Calculated properties

r2SCAN meta-GGA gives tetragonal intermetallic Ni2OsIr2Pt (P4/mmm, tetragonal) a density of 18.53 g/cm³, an energy above competing phases of 39 meV/atom, a cohesive energy of 6.24 eV/atom and a states at Fermi level of 0.97 per eV per atom.
r2SCAN meta-GGA gives hexagonal intermetallic RhCuSn (P63/mmc, hexagonal) an energy of formation of -0.2 eV per atom.
DFT (PBEsol) gives cubic silver scandium indium sulfide (AgSc4InS8) (F-43m, cubic) a density of 3.65 g/cm³.
r2SCAN meta-GGA gives γ-VLi3O4 an energy of formation of -2.5 eV per atom.
r2SCAN+rVV10 gives rock-salt ThN (Fm-3m, cubic) an energy of formation of -1.8 eV per atom. In experiments on it, the formation enthalpy is -391.2 kJ/mol (298.15 K, National Bureau of Standards selected value).
DFT (PBE) predicts that the (0001) facet of hexagonal cesium tantalum selenide (CsTa3Se6) (P-62m, hexagonal) has a surface energy of 0.2 J/m².
r2SCAN+rVV10 gives RbCuCl2 (I4/mcm) a computed least direct gap of 3.33 eV.
r2SCAN meta-GGA gives rhombohedral calcium titanium fluoride (CaTiF6) (R-3, rhombohedral) an energy of formation of -3.9 eV per atom.